cubic AsTe (Fm-3m, #225), +2.4% uniaxial deformation along [111], cell otherwise fixed by PBE+D3 -> strain-induced change in total energy 3.776 meV/atom, uniaxial tensile stress (negative in compression) 2.052 GPa
rhombohedral CdCrTe2 (R3m, #160) by LDA -> net spin moment 1.00 μ_B/atom
tetragonal ordered LuSc0.5In0.5N2 (I-4m2, #119), -2.25% (110) biaxial strain, out-of-plane dimension fixed by RPBE -> strain-induced change in total energy 17.03 meV/atom, mean in-plane stress (negative in compression) -9.990 GPa
Se (Pmma), +2.4% biaxial strain in the (100) plane, other dimensions held by vdW-DF2 -> computed band-gap energy 0.00 eV [measured: unstrained Se (P3121): band gap 1.81 eV]
ZrTiPt2Si4 (Pm), +1.5% biaxial strain in the (010) plane by MS2 -> mean density of states in a window of roughly ±0.2 eV centred on EF 0.337 states/eV per atom
rock salt hafnium nitride (Fm-3m, #225) by r2SCAN+SOC -> volume per atom 11.6 Å3/atom [measured: volume 11.53 Å³/atom (diffraction)]
CuInC2O6 (R-3), at 1.5 GPa by PET-OMat-S (machine-learned potential) -> volume per atom 10.7 Å3/atom
cubic Na3PSe4 (I-43m) by GW (G0W0@PBE) -> computed Eg (direct) 2.357 eV